Computed values

ordered Mg$_{0.5}$Zn$_{0.5}$Se (I$\bar{4}$2d); DFT-r2SCAN; electronic permittivity by r2SCAN: 5.18
CsCl-type cesium auride (Pm$\bar{3}$m); DFT-r2SCAN; electronic permittivity by r2SCAN: 5.33
potassium fluoride (Fm$\bar{3}$m); DFT-r2SCAN; electronic permittivity by r2SCAN: 1.93; vs lab value: electronic permittivity 1.85
lanthanum molybdenum nitride (LaMoN$_3$) (R3c); DFT-r2SCAN; electronic permittivity by r2SCAN: 11.80
GeCl2 (Pnma); DFT-r2SCAN; electronic permittivity by r2SCAN: 4.39
ZnS2O7 (P21); DFT-r2SCAN; electronic permittivity by r2SCAN: 2.49
KBaAs (P4/nmm); DFT-r2SCAN; electronic permittivity by r2SCAN: 7.30
Cs$_2$Mg(TeO$_3$)$_2$ (R$\bar{3}$m); DFT-r2SCAN; electronic permittivity by r2SCAN: 3.34
HfMoO$_4$(TeO$_3$) (P$\bar{1}$); DFT-r2SCAN; electronic permittivity by r2SCAN: 3.54
lithium titanium phosphide (Li$_5$TiP$_3$) (Imm2); DFT-r2SCAN; electronic permittivity by r2SCAN: 7.35
alpha-berlinite (aluminum phosphate); DFT-r2SCAN; electronic permittivity by r2SCAN: 2.27; vs lab value: electronic permittivity 2.35 (along c, optical value quoted from Weber's handbook)
trirubidium heptaphosphide (P4$_1$); DFT-r2SCAN; electronic permittivity by r2SCAN: 3.96
lithium orthotantalate (P6$_3$mc); DFT-r2SCAN; electronic permittivity by r2SCAN: 2.93
Ba$_2$TaO$_3$N (I4mm); DFT-r2SCAN; electronic permittivity by r2SCAN: 4.83
Bi$_2$Si$_2$O$_7$ (P2$_1$/m); DFT-r2SCAN; electronic permittivity by r2SCAN: 3.96
barium aluminum selenide (BaAl$_2$Se$_4$) (I422); DFT-r2SCAN; electronic permittivity by r2SCAN: 4.82